Computed values

NbW2MoSe8 (Imm2) by GFN1-xTB (tight binding) => computed band-gap energy 0.00 eV
spinel MgTi2O4, ε_biax = -2.4% in the (001) plane by SCAN => computed band-gap energy 0.00 eV
TiO2 (P4_2/nmc), cell parameters taken from HfO2 by r²SCANh => computed band-gap energy 2.95 eV; vs experiment: unstrained TiO2 (anatase, I41/amd): band gap 3.2 eV (bulk value)
Al4PAsSb2 (Cm), ε_biax = -1% in the (100) plane by HSE06@PBE => computed band-gap energy 1.11 eV
TiN, applied [110]–[001] shear of +3.6% by revTPSS => computed band-gap energy 0.00 eV; vs experiment: unstrained TiN (rock-salt (B1), Fm-3m): band gap 0 eV (a metal, no gap)
VCr2 (P-3m1) by PBEsol => computed band-gap energy 0.00 eV
cubic SrTiO3 by GLLB-SC => computed band-gap energy 4.02 eV; vs experiment: band gap 3.2 eV (powder, photoelectrochemical photocurrent spectrum)
W2MoSe6, 2D slab by HSE06@PBE => computed band-gap energy 2.16 eV
CsKPdBr4 (Pmmm), applied [100]–[010] shear of +4.5% by HSE06 => computed band-gap energy 2.57 eV
InGaAlN3 (P3m1) by HSE06 => computed band-gap energy 1.85 eV
GaAlNP (R3m), under an applied pressure of 10 GPa by WC => computed band-gap energy 0.00 eV
Ba2SnPbO6 (Fm-3m), ε_biax = -1% in the (001) plane by HSE06 => computed band-gap energy 0.50 eV
ScCu2InO4 (P2/m), uniaxial strain ε = -1.5% along [100] by PBE+U => computed band-gap energy 1.52 eV
WO2 (R3m) by PBE+D3(BJ) => computed band-gap energy 1.05 eV
VSi5C6 (P3m1) by PBE => computed band-gap energy 0.00 eV
CdCl2 (R-3m) by HSE06@PBE => computed band-gap energy 4.71 eV; vs experiment: band gap 6.4 eV (single crystal, near-normal-incidence reflectance)